First-principles data

We ran r2SCAN+rVV10 on HgWO4 (Pbcn) and found that its V/N is 13.8 Å^3/atom. In experiments on HgWO4 (C2/c), the volume is 13.47 Å³/atom (295 K, diffraction).